Simulation summary

## FeCo (P-6m2)
DFT-PBE results
remark: not the ground state
total magnetic moment per atom: 2.04 μB/atom
measured: FeCo (ordered CsCl type, Pm-3m): saturation moment per atom 2.5 μB (298 K, atomically ordered, approximate value)

## C11b AlCr2 (I4/mmm), [110] axis strained uniaxially by -1%
DFT-PBEsol results
density of states within about 0.2 eV of the Fermi energy: 0.846 states/eV per atom
Fermi velocity averaged over the Fermi surface: 2.733 10⁵ m/s
strain energy per atom: 1.219 meV/atom
applied uniaxial stress (σ > 0 for tension): -3.246 GPa

## MoW2N3 (P3m1)
PET-MAD-S 1.6 (machine-learned potential) results
formation energy: -0.19 eV per atom

## GaScCu2O4 (P-3m1)
DFT (r2SCAN) results
bulk modulus K: 160 GPa

## NiPd2PtSi4 (Pm)
DFT-PBE results
formation energy: -0.55 eV per atom

## WHfC (P3m1)
DFT-PBEsol results
volume per atom: 13.8 A^3/atom

## Mg3PSb (P3m1), at 2 GPa
DFT-PBEsol results
lattice parameter a: 4.307 Å
unit-cell edge length c: 6.748 Å
D_calc: 3.456 g/cm3
mean NN distance: 2.669 Å
shortest Sb–neighbor distance in the first coordination shell: 2.731 Å
maximum first-shell Sb–neighbour separation r_max: 3.010 Å

## Ti4CaS8 (R-3m), +2% strain along [11-20], no Poisson relaxation
PET-OMat-S (machine-learned potential) results
strain energy per atom: 3.049 meV/atom
applied uniaxial stress (σ > 0 for tension): 2.194 GPa

## PbSi4C5 (I-4)
DFT (r2SCAN) results
computed lowest direct bandgap: 2.757 eV

## CaBaOSe (P4/mmm)
GLLB-SC results
computed bandgap: 3.87 eV

## PtIrW2 (Pmm2)
DFT (r2SCAN) results
formation energy: -0.28 eV per atom

## Cd6S3Se2Te (Cm), -1% uniaxial strain along [001]
PBE+D4 results
computed lowest direct bandgap: 0.544 eV

## β-Na3SbS4
MACE-MPA-0+D3(BJ) (machine-learned potential) results
volume per atom: 22.2 A^3/atom
measured: Na3SbS4 (P-421c): volume 23.39 Å³/atom (diffraction)

## PbZnSe2, sheet, +3% biaxial strain in its plane
PBE0@PBE results
remark: doubtful
E_vac − E_VBM: 6.86 eV

## Ta2O5 (Cmmm)
DFT (r2SCAN) results
computed bandgap: 2.64 eV
measured: Ta2O5 (phase not stated): band gap 4.0 eV (n-type)

## Sn2ScKO6 (Amm2)
DFT-PBEsol results
formation energy: -2.05 eV per atom

## PdPtFe2 (Cmmm), at a pressure of 6 GPa
DFT-PBEsol results
volume per atom: 13.0 A^3/atom

## ZnHgCdS3 (P3m1)
PBE+D3(BJ) results
formation energy: -0.57 eV per atom

## SnHfSe4 (P-3m1), (0001) biaxial strain, ε = -0.8%
PBE+D3(BJ) results
lattice strain Δd/d0 of the (0001) planes: 0.456 %

## CeSi (Pnma)
DFT-PBE results
density of states within about 0.2 eV of the Fermi energy: 2.901 states/eV per atom
spin polarisation near the Fermi level: 54.44 %
highest spin moment of any atom: 0.664 Bohr magnetons

## AlY2N3 (P-3m1), at a pressure of 8 GPa
PW91 results
computed lowest direct bandgap: 1.415 eV

## Mg2SnSiO6 (R3)
PBEsol+D3(BJ) results
bulk modulus K: 174 GPa

## MnLi2O2F (Cc), (001) biaxial strain, ε = +2%
HSEsol results
total magnetic moment per atom: 0.67 μB/atom

## Pt2VSe6 (P-3m1)
DFT (LDA) results
volume per atom: 19.7 A^3/atom

## SbVO4 (I-4m2)
SevenNet-0 (machine-learned potential) results
remark: not the ground state; without LO-TO splitting
highest phonon wavenumber at q = 0 (without LO–TO splitting): 652 cm^-1

## beta-NaFeO2-type ZnGeN2, (001) biaxial strain, ε = +3%
MACE-MPA-0 (machine-learned potential) results
strain energy per atom: 24.00 meV/atom
⟨σ∥⟩ (tension positive): 10.14 GPa

## Co3O2F4 (Pmn2_1)
DFT-PBE results
remark: not the ground state
D_calc: 4.980 g/cm3
mean NN distance: 1.885 Å
lattice parameter a: 9.326 Å
b-axis lattice constant: 4.542 Å
unit-cell edge length c: 4.484 Å
average distance from the Co site to its 6 nearest neighbors: 1.989 Å

## rutile SnO2 (P4_2/mnm), [001] axis strained uniaxially by -1.5%
revPBE results
lowest zone-center optical phonon frequency (negative if imaginary): 51.32 cm^-1

## Ge2MoCrTe6, atomically thin sheet
DFT (r2SCAN) results
computed bandgap: 0.54 eV

## CrWCN (I-4m2), at a pressure of 6 GPa
DFT-PBEsol results
density of states within about 0.2 eV of the Fermi energy: 0.635 states/eV per atom
spin polarisation near the Fermi level: 19.97 %
highest spin moment of any atom: 1.683 Bohr magnetons

## ScGeSbTe4 (Cmme)
MS2 results
energy difference ΔE with respect to the I-4m2 ordered configuration: 17.66 meV/atom

## AlFeMnSb (P2_1), [001] axis strained uniaxially by -1.5%
DFT-PBE results
total magnetic moment per atom: 0.81 μB/atom